DFT results

Mg2Cd2HgSe5 (space group P3m1)
functional: RPBE
directionally averaged hole effective mass (harmonic mean): 0.264 m₀

ordered Si0.5Ge0.5 (space group Ama2), +1.6% uniaxial strain along [100]
functional: Tersoff (force field)
atomic volume: 21.5 Å³/atom

Sn2AsBr (space group Amm2), at 2 GPa
functional: rVV10
maximum distance from Sn to its first-shell neighbors: 3.108 angstrom
relative change in volume ΔV/V0: -5.770 %

CeTe3, sheet, +2% biaxial strain in its plane
functional: HSE
max. atomic spin moment ms: 0.962 μ_B

BC8 Ge, -1.5% biaxial strain in the (110) plane
functional: GGA-PBEsol
atomic volume: 20.6 Å³/atom
expt.: unstrained Ge (Fd-3m): volume = 22.64 Å³/atom (298 K, diffraction)

SrMn2O4 (space group C2/c)
functional: GGA-PBE
remark: doubtful
me*: 1.69 m₀

In3Al3PAs5 (space group P3m1), +3% biaxial strain in the (0001) plane
functional: HSE06@PBE
computed minimum direct energy gap: 1.209 eV

palmierite-type Sr3V2O8
functional: WC
formation enthalpy: -3.04 eV per atom

WMoS2Se2 (space group P3m1)
functional: GFN1-xTB (tight binding)
atomic volume: 18.1 Å³/atom

MgSn2ZnO4 (space group P4/nmm), at 3 GPa
functional: PBE+D3(BJ)
directionally averaged hole effective mass (harmonic mean): 0.684 m₀

LiSbO3 (space group R-3)
functional: optB86b-vdW
remark: doubtful
directionally averaged hole effective mass (harmonic mean): 3.493 m₀

Cu4VNi3O8 (space group R-3m)
functional: r²SCAN
max. atomic spin moment ms: 1.550 μ_B